formula  symmetry  theory  result  experiment
trigonal BaSi₂  P-3m1, #164  r2SCAN+rVV10  cell volume per atom 25.2 A^3/atom  volume 25.20 Å³/atom (diffraction)
trigonal ZnGeTeO₆  P312, #149  HSE  theoretical smallest direct gap 4.24 eV; density 6.16 g/cm³; ΔE vs. competing phases -2 meV per atom  -